First-principles data

- WCu (P4/nmm), (100) facet, d_slab = 9.5 Å: PBEsol E_vac − E_F 4.11 eV
- cementite-type Pd3P, (010) facet, d_slab = 7.4 Å: PBEsol E_vac − E_F 4.85 eV
- alpha-chromium metal, (001) facet, d_slab = 5.6 Å: LDA (remark: doubtful) E_vac − E_F 4.00 eV; vs expt.: Cr (Im-3m): work function = 4.5 eV (in vacuum)
- GST-225 (Cm), (010) facet, d_slab = 9.0 Å: PBEsol E_vac − E_F 4.66 eV; vs expt.: Ge2Sb2Te5 (metastable rock salt, Fm-3m): work function = 5.1 eV (film, (111) face, laser photoemission)
- Cu2PdSn (P2_1/m), (010) facet, d_slab = 4.4 Å: PBEsol E_vac − E_F 4.62 eV
- CoAuIn4 (R-3m), (11-20) surface, 9.1 Å film: r²SCAN E_vac − E_F 4.31 eV
- PtCu2 (P2_1/m), (001) facet, d_slab = 12.8 Å: LDA E_vac − E_F 5.60 eV
- PtSn4 (Ccce), (001) facet, d_slab = 9.6 Å: LDA E_vac − E_F 4.60 eV; vs expt.: PtSn4 (orthorhombic PtSn4, Ccce): work function = 4.7 eV (film, (010) face, photoemission secondary electron cut-off)
- ordered NiSi0.5Ge0.5 (Pmc2_1), (010) facet, d_slab = 11.3 Å: r²SCAN E_vac − E_F 4.37 eV
- L12 Fe3Pt (Pm-3m), (111) facet, d_slab = 4.2 Å: PW91 E_vac − E_F 4.60 eV
- rock-salt InN (Fm-3m), (001) surface, 4.6 Å film: WC E_vac − E_F 4.30 eV
- damiaoite (PtIn2), (111) facet, d_slab = 7.5 Å: PBE E_vac − E_F 4.08 eV
- CrMnTe2 (P4/mmm), (110) facet, d_slab = 11.5 Å: PBE E_vac − E_F 4.15 eV
- Mg3Zn2O5 (C2/m), (100) surface, 12.9 Å film: r²SCAN E_vac − E_F 5.06 eV
- ordered Cs0.5Rb0.5 (P4/mmm), (100) facet, d_slab = 10.4 Å: PBE E_vac − E_F 2.09 eV
- NiAs-type iron(II) telluride, (11-20) facet, d_slab = 6.0 Å: PBEsol E_vac − E_F 4.53 eV; vs expt.: FeTe (P4/nmm): work function = 4.43 eV (film, 10 layers, (001) face, UPS)
- Ti2MoSi6 (C222), (001) surface, 6.5 Å film: LDA E_vac − E_F 4.00 eV
- Fe2SeS, sheet: LDA E_vac − E_F 4.77 eV
- Sc3Cd (P6_3/mmc), (0001) facet, d_slab = 10.4 Å: WC E_vac − E_F 3.74 eV
- Li5Mg (P-62m), (10-10) facet, d_slab = 9.1 Å: RPBE E_vac − E_F 2.37 eV
- B2 ScCu (Pm-3m), (110) facet, d_slab = 13.8 Å: optB86b-vdW E_vac − E_F 3.73 eV
- Ag3Sn (Pmmn), (100) surface, 7.2 Å film: PBEsol E_vac − E_F 4.51 eV
- HfNbSeSTe2, Cl dopant on a Se site (Cl_Se) in a sheet, 1-in-6 replacement: r²SCAN E_vac − E_F 4.93 eV
- RhCo (R-3m), (11-20) facet, d_slab = 4.0 Å: PBE E_vac − E_F 4.34 eV
- hexagonal nickel(II) selenide (P6_3/mmc), (10-10) facet, d_slab = 9.5 Å: BLYP E_vac − E_F 4.90 eV
- CoCuAl (F-43m), (110) facet, d_slab = 7.7 Å: optB86b-vdW E_vac − E_F 4.71 eV
- HfWO4 (Cmmm), (010) surface, 14.0 Å film: PBE E_vac − E_F 3.47 eV
- ordered Mo0.25W0.75Se0.5Te1.5, atomically thin sheet: PBEsol (remark: doubtful) E_vac − E_F 4.50 eV
- CoNiSi4 (C2/m), (100) surface, 12.3 Å film: LDA E_vac − E_F 5.03 eV
- MoReS4 (Pm), atomically thin sheet, 2 layers thick: LDA E_vac − E_F 4.69 eV
- LaPd2Ge2 (I4/mmm), (100) facet, d_slab = 8.7 Å: PBEsol E_vac − E_F 4.02 eV
- WMoC (P2_1/c), (001) facet, d_slab = 9.1 Å: LDA E_vac − E_F 4.19 eV